In the lab, bulk NbN (Fm-3m) shows a band gap of 0 eV (a metal, no gap). According to DFT-r2SCAN, the (110) surface of zinc-blende NbN (space group F-43m) (10.1 Å film) has a calculated bandgap energy of 0.00 eV.
According to PBE+U, the (11-20) AlCoO3 surface (space group R-3) (7.2 Å slab) has an electron affinity (EA) of 5.55 eV.
At the DFT-HSE06 level, the (11-20) AlInPAs surface (space group R3m) (10.3 Å slab) shows a calculated bandgap energy of 1.52 eV.
At the DFT-PBE level, Ti2HfN3 (space group P-3m1) shows a volume of 10.3 Å3/atom.
According to DFT-PBEsol, the (10-10) Pd6GeSi2 surface (space group P-62m) (11.3 Å slab) has a surface energy σ of 1.70 J m⁻².
At the DFT (LDA) level, the (11-20) ordered Ga0.25Al0.75As surface (space group R3m) (4.0 Å slab) shows a surface energy σ of 0.73 J m⁻².
At the DFT-PBEsol level, the (110) KCsSe surface (space group F-43m) (8.5 Å slab) shows a surface energy σ of 0.20 J m⁻².
At the DFT-PBEsol level, the (11-20) NiPdCo2 surface (space group R-3m) (6.4 Å slab) shows a D(E) averaged from about 0.2 eV below to about 0.2 eV above EF of 1.313 states/eV per atom, a degree of spin polarisation around EF of -64.58 % and a highest spin magnetic moment among all atomic sites of 1.894 μ_B.